Computed values

Within DFT-r2SCAN, Mn<sub>2</sub>Pb<sub>7</sub>Si<sub>6</sub>O<sub>21</sub> (No. 155) is found to have a largest atomic moment of 4.35 μB, a magnetisation of 0.00 T and a lead of parallel spins over the best other order of -4 meV per magnetic atom.
Within DFT-r2SCAN, SrAl12O19 (P63mc) is found to have a volume of 9 Å³/atom.
Y4NbN5 (C2/m) was studied in DFT-r2SCAN, where its least plasma energy over polarisations equals 3.44 eV, its ratio of the second-greatest to the greatest of the three principal plasma energies equals 0.89, its share of sunlight that a flat surface absorbs equals 55 %, its transmittance of daylight through a film 200 nm thick equals 5 %, its plasmonic quality −ε1/ε2 at 555 nm equals 0.00 and its reflectance at 555 nm equals 13 %.
Sc<sub>3</sub>Lu<sub>2</sub>O<sub>7</sub> (No. 12) was studied in DFT-r2SCAN, where its width of the clear window above the lowest plasmon equals 3.73 eV, its width of the hyperbolic range of photon energy equals 0.73 eV, its chroma C* equals 17, its lightness L* equals 37, its redness a* equals 15 and its yellowness b* equals 8.
Within r2SCAN+U, KCrTe<sub>2</sub>O<sub>6</sub> (No. 146) is found to have a volume of 16 Å³/atom.
Within HSE06+D3, ZnI2 (Ibam) is found to have a calculated band gap of 3.5 eV. Measurements on ZnI2 (I41/acd) find a band gap of 4.75 eV.
PbRa<sub>3</sub>O (No. 194) was studied in r2SCAN+rVV10, where its formation energy equals -1.4 eV/atom.
Within r2SCANh, WTaNaO<sub>6</sub> (No. 143) (remark: without LO-TO splitting) is found to have a highest zone-center phonon of 864 cm-1.
Within DFT-HSE06, GaInTl<sub>2</sub>Te<sub>4</sub> (No. 132) is found to have a calculated least direct gap of 0.97 eV. Experimentally, GaInTl2Te4 (alloy, I4/mcm) has a band gap of 0.85 eV (thermal gap from resistivity and Hall carrier density).
Rh<sub>2</sub>CdO<sub>4</sub> (No. 227) was studied in DFT-r2SCAN, where its volume equals 12 Å³/atom.
Ga<sub>4</sub>GeSiAs<sub>4</sub> (No. 44) was studied in r2SCAN+rVV10, where its volume equals 22 Å³/atom.
AlAgO<sub>2</sub> (No. 33) was studied in DFT-r2SCAN, where its magnetic moment equals 0.0 μB/atom.
Within DFT-r2SCAN, HoYRu2B4 (Pmc21) (remark: 4f levels left out) is found to have a calculated band gap of 0.0 eV.
NiZn<sub>2</sub>SeO<sub>6</sub> (No. 15) was studied in r2SCAN+U, where its density equals 5.75 g/cm³ and its energy above competing phases equals 35 meV/atom.
MgMo2O7 (P21/c) (temperature: 300) was studied in DFT-HSE06, where its lattice thermal conductivity in its best direction at 300 K by the Boltzmann equation in HSE06 equals 1.72 W/(m K), its mean lattice thermal conductivity with one isotope of each element at 300 K by the Boltzmann equation in HSE06 equals 1.33 W/(m K), its share of the heat-carrying phonons' scattering that is by four-phonon collisions at 300 K by the Boltzmann equation in HSE06 equals 39.8 %, its free path beyond which half of the heat is carried at 300 K by the Boltzmann equation in HSE06 equals 9.6 nm, its lattice thermal conductivity along a at 300 K by the Boltzmann equation in HSE06 equals 1.72 W/(m K) and its lattice thermal conductivity along b at 300 K by the Boltzmann equation in HSE06 equals 1.48 W/(m K).
Within DFT-HSE06, LiAg2SbS4 (Pmn21) is found to have a calculated band gap of 1.7 eV.